Simulation summary

Q: What does MACE-MPA-0 (machine-learned potential) give for a neutral N_i center in Sc4InN5 in Immm (30-atom host supercell, chemical potentials taken from the elemental phases)?
A: The energy of formation is 3.2 eV.

Task: estimate the MACE-MPA-0 (machine-learned potential) result for orthorhombic tridymite (SiO2) in C2221.
Answer: average volume per atom 16 A^3/atom
When SiO2 (C2221) is measured, the volume is 15.08 Å³/atom (diffraction).

Q: What does rSCAN give for Sn5Ge3Si2 in Cm?
A: The density of states N(E) averaged over approximately EF ± 0.4 eV is 0.054 states/eV per atom.

Q: What does PBE give for Bi substituting for Se in Cd2SSe in P3m1 (1 in 9) (remark: doubtful: it includes the strain energy of another functional's geometry)?
A: The substitution energy is 2.7 eV.

Q: What does PBEsol give for a neutral Pd_i center in PdNiSi4 in R-3m (24-atom host supercell, chemical potentials taken from the elemental phases)?
A: The energy of formation is 1.0 eV.

Q: What does LDA give for a sheet of MoSTe in P-3m1 (3L) (remark: doubtful)?
A: The WF is 3.7 eV.

Task: estimate the PBEsol result for Cl substituting for Te (site 5 of 6) in a sheet of InSb3Te6 (1 in 12) (remark: doubtful).
Answer: WF 4.6 eV

Task: estimate the PBE result for the (010) surface plane of InAlN2 in Pmc21 (5.8 Å thin film).
Answer: surface energy γ 1.3 J/m²

Task: estimate the PBE result for the (110) surface plane of columbium (Nb) (9.2 Å thin film).
Answer: density of states N(E) averaged over approximately EF ± 0.2 eV 1.218 states/eV per atom

Q: What does WC give for the (10-10) surface plane of manganese bismuthide (MnBi) in P63/mmc (7.5 Å thin film)?
A: The density of states N(E) averaged over approximately EF ± 0.2 eV is 0.487 states/eV per atom, the spin polarization ratio near the Fermi energy is -15.56 % and the maximum local spin moment is 3.760 Bohr magnetons.

Task: estimate the PBEsol result for a sheet of Ge4TeS3 (remark: doubtful: it includes the strain energy of another functional's geometry).
Answer: mixing energy relative to isostructural GeS and GeTe sheets 29.77 meV/atom

Task: estimate the r²SCAN result for LuAl3 in P63/mmc.
Answer: bulk modulus K 80 GPa

Q: What does PBEsol give for the (11-20) surface plane of MgCdZn2O4 in P3m1 (5.0 Å thin film)?
A: The EA is 4.2 eV.

Task: estimate the HSE06@PBE result for the (110) surface plane of anatase hafnium(IV) oxide (7.0 Å thin film).
Answer: calculated band gap 5.1 eV
When bulk HfO2 (amorphous) is measured, the band gap is 5.7 eV (electron energy loss spectroscopy).

Task: estimate the r2SCAN+D4 result for a sheet of InSbSe3 in R3m (1 layer).
Answer: calculated smallest valence-to-conduction band gap at the same k-point 1.495 eV
When bulk InSbSe3 (Pnma) is measured, the band gap is 0.92 eV (optical measurement).

Task: estimate the PBE0@PBE result for wurtzite GaN in P63mc.
Answer: calculated band gap 3.9 eV
Measurements on it find a band gap of 3.4 eV (wurtzite, at Γ).

Q: What does HSE06@PBE give for a sheet of Sb2Se3 in Pnma (4 layers)?
A: The ionisation energy is 5.3 eV.
Measurements on Sb2Se3 (orthorhombic, Pbnm setting, Pnma) find an ionisation energy of 5.13 eV ((100) face, XPS valence band edge and secondary electron cut-off).

Q: What does PBEsol give for a (10-10) film of strontium (Sr) (approximately 11 Å thick, with Ba on the outermost Sr sites)?
A: The average distance from each atom to its closest neighbor is 4.137 Å, the out-of-plane distance between the outermost atoms is 8.816 Å and the shortest interatomic distance between a substituted site and the remainder of the film is 4.250 Å.

Q: What does revTPSS give for a neutral Ga vacancy (site 2 of 2) in InGa2Al2As5 in Imm2 (30-atom cell)?
A: The net μ_spin per cell is 0.966 Bohr magnetons and the maximum local spin moment is 0.092 Bohr magnetons.

Q: What does SevenNet-l3i5 (machine-learned potential) give for a neutral Va_Si center in Y2Ti2GeSi in P4mm (24-atom host supercell, chemical potentials taken from the elemental phases)?
A: The energy of formation is 3.0 eV.

Q: What does PBE+D3(BJ) give for a neutral Pt vacancy in HfPt2Se6 in P-3m1 (36-atom cell)?
A: The mean radial shift ⟨Δr⟩ of the defect's first neighbours (negative if inward) is -0.154 Å and the maximum host-atom displacement is 0.718 Å.

Q: What does LDA give for a neutral Ni-on-S antisite in Ni3S4 in I41/amd (28-atom cell)?
A: The density of states N(E) averaged over approximately EF ± 0.4 eV is 0.624 states/eV per atom.

Task: estimate the HSE06@PBE result for the (10-10) surface plane of wurtzite magnesium telluride in P63mc (11.9 Å thin film).
Answer: ionisation energy 6.3 eV

Q: What does PBE give for MgZnO2 in Cm ((10-10) biaxial strain ε = -2% (a {211} plane of the underlying cubic structure))?
A: The cell length a is 5.776 Å, the unit cell dimension b is 3.205 Å and the length of lattice vector c is 5.586 Å.

Task: estimate the r2SCAN+D3(BJ) result for a neutral Ag_Au center (next to 6 Ag and 6 Au) in Au3Ag3In2 in P2 (32-atom host supercell, chemical potentials taken from the elemental phases) (remark: doubtful: it includes the strain energy of another functional's geometry).
Answer: energy of formation 0.0 eV

Task: estimate the revPBE result for PtCoCu4Ni2 in P4/mmm (remark: doubtful: it includes the strain energy of another functional's geometry).
Answer: PtCoNi6–PtCoCu6 mixing energy (P4/mmm endmembers as reference) 47.49 meV/atom

Q: What does r²SCAN give for a neutral Al_B center (site 3 of 4) in B4AlNSb4 in Cm (30-atom host supercell, chemical potentials taken from the elemental phases)?
A: The energy of formation is 1.2 eV.

Q: What does PBEsol+D3(BJ) give for wurtzite GaP in P63mc?
A: The calculated smallest valence-to-conduction band gap at the same k-point is 1.337 eV.
In experiments on GaP (P63mc), the band gap is 2.19 eV (nanostructure, film, 10 K, photoluminescence excitation).

Q: What does PBEsol give for Sr4Sc2TaNbO12 in I4/mmm (remark: doubtful)?
A: The harmonic average of the effective mass of holes over crystal directions is 1.531 m_e.

Task: estimate the LDA result for a sheet of Sn2S3Se in Cm (1-layer slab) (remark: doubtful: it includes the strain energy of another functional's geometry).
Answer: ΔHf -0.4 eV/atom

Task: estimate the PBEsol result for a sheet of HfZrSnS6.
Answer: ionisation energy 6.5 eV

Task: estimate the HSE06 result for a Ga_Pb center in tetragonal lead(II) titanate in P4mm (25% Ga substitution) (remark: doubtful).
Answer: calculated largest energy gap near the Fermi level 1.301 eV